First-principles data

demicheleite-(I) (bismuth sulfoiodide) / r2SCANh / volume 32.6 Å³ per atom [observed: volume = 29.62 Å³/atom (diffraction)]
cubic germanium telluride / HSE06 / volume 26.4 Å³ per atom [observed: volume = 27.27 Å³/atom (diffraction)]
hydrogen trititanate (Ti₃O₅(OH)₂) [C2/m, no. 12] / rVV10 / volume 11.8 Å³ per atom [observed: volume = 11.31 Å³/atom (300 K, diffraction)]
tetragonal Fe2B [I4/mcm] / HSE06+D3 / volume 9.1 Å³ per atom [observed: volume = 9.24 Å³/atom (diffraction)]
orthorhombic strontium plumbate [Pnma, no. 62] / revTPSS / volume 15.0 Å³ per atom [observed: volume = 14.54 Å³/atom (diffraction)]
lithium trihydrogen selenite (Li(H₂SeO₃)(HSeO₃)) [Pc, no. 7] / BLYP (remark: it relaxed far from the starting structure) / volume 13.5 Å³ per atom [observed: volume = 10.82 Å³/atom (diffraction)]
CsCdAuS₂ [Cmme, no. 67] / BLYP / volume 33.4 Å³ per atom [observed: volume = 27.93 Å³/atom (diffraction)]
rock-salt lithium iodide / r²SCAN / volume 27.3 Å³ per atom [observed: volume = 27.00 Å³/atom (diffraction)]
orthorhombic zinc silicon nitride / rVV10 / volume 10.7 Å³ per atom
bcc sodium / r2SCAN, at 300 K with vibrations / volume 39.6 Å³ per atom [observed: volume = 37.98 Å³/atom (78 K, diffraction)]
BaMn₂Sb₂ [I4/mmm, no. 139] / r2SCAN0 / volume 29.3 Å³ per atom
scheelite hafnium germanate / BLYP / volume 10.9 Å³ per atom [observed: volume = 10.34 Å³/atom (diffraction)]
ZrTe₃O₈ [Ia3̄, no. 206] / PBE+D3 / volume 14.9 Å³ per atom [observed: volume = 15.06 Å³/atom (293 K, diffraction)]
Tm2S3 [Ia-3] / PBE / volume 24.7 Å³ per atom [observed: volume = 24.35 Å³/atom (diffraction)]
tephroite (manganese orthosilicate) / revPBE+D3 (remark: D3 may have made this false) / volume 11.5 Å³ per atom [observed: volume = 11.62 Å³/atom (diffraction)]
bcc iron / r2SCAN0 / volume 12.2 Å³ per atom [observed: volume = 11.76 Å³/atom (298 K, diffraction)]
delta-molybdenum mononitride [P6₃mc, no. 186] / r2SCANh / volume 9.9 Å³ per atom [observed: volume = 10.01 Å³/atom (diffraction)]
Na₂Mg(CO₃)₂ [R3̄, no. 148] / PBEsol, at 300 K with vibrations, on the crystal relaxed again in that / volume 10.8 Å³ per atom [observed: volume = 10.54 Å³/atom (diffraction)]
Tb4GaSbS9 [Aea2] / AM05 / volume 21.4 Å³ per atom [observed: volume = 21.94 Å³/atom (293 K, diffraction)]
rock-salt vanadium monoxide [Fm3̄m, no. 225] / B3LYP / volume 10.2 Å³ per atom [observed: volume = 8.57 Å³/atom (diffraction)]
La3Si2 [P4/mbm] / revPBE+D3 / volume 26.4 Å³ per atom
Mg₂GeSe₄ [Pnma, no. 62] / r²SCAN / volume 23.9 Å³ per atom
olivine-type Cd2GeO4 [Pnma] / BEEF-vdW / volume 14.5 Å³ per atom [observed: volume = 13.54 Å³/atom (diffraction)]
hexaindium heptasulfide (In₆S₇) [P2₁/m, no. 11] / r²SCAN / volume 23.4 Å³ per atom [observed: volume = 22.86 Å³/atom (diffraction)]